## GeO2 (Cc)
DFT (PBEsol) results
bulk modulus: 25 GPa
experimental value: GeO2 (rutile structure, P42/mnm): bulk modulus 257.6 GPa (298 K, adiabatic)

## AlB2-type MgB2 (P6/mmm, no. 191)
DFT-LDA results
bulk modulus: 161 GPa
experimental value: bulk modulus 142.5 GPa (ceramic, resonant ultrasound spectroscopy)

## L12 NbIr3
DFT-LDA results
bulk modulus: 365 GPa

## Pb2SnS2Se (I4/mmm, no. 139)
DFT-LDA results
bulk modulus: 63 GPa

## RuCuAl2 (P4/mmm)
r2SCAN meta-GGA results
bulk modulus: 173 GPa

## PdCuSn2 (P-3m1, no. 164)
MACE-MPA-0 (machine-learned potential) results
bulk modulus: 81 GPa

## TaMo2CN2 (P3m1, no. 156)
PET-MAD-S 1.6 (machine-learned potential) results
bulk modulus: 268 GPa

## defect chalcopyrite CdGa2Te4 (I-4, no. 82)
PET-OMAD-S (machine-learned potential) results
bulk modulus: 29 GPa

## TiTaAl2 (P4/mmm)
PET-OMAD-S (machine-learned potential) results
bulk modulus: 130 GPa

## Sr3PbF8 (Pm-3m, no. 221)
DFT (PBEsol) results
bulk modulus: 75 GPa

## Ga2AlSb3 (I-4m2)
DFT (PBEsol) results
bulk modulus: 52 GPa

## HfAg2In (Fm-3m, no. 225)
PET-OMAD-S (machine-learned potential) results
bulk modulus: 113 GPa

## 6H-SiC (P63mc)
DFT (PBEsol) results
bulk modulus: 222 GPa
experimental value: bulk modulus 226 GPa (6H polytype, single crystal, 300 K, single-crystal XRD in diamond anvil cell)

## MgHg2Te3 (P3m1, no. 156)
DFT-LDA results
bulk modulus: 44 GPa

## rock-salt RbCl
DFT (PBEsol) results
bulk modulus: 17 GPa
experimental value: bulk modulus 16.21 GPa (NaCl structure, 298 K, from single-crystal elastic constants)

## AlCl3 (R-3c)
DFT (PBEsol) results
bulk modulus: 42 GPa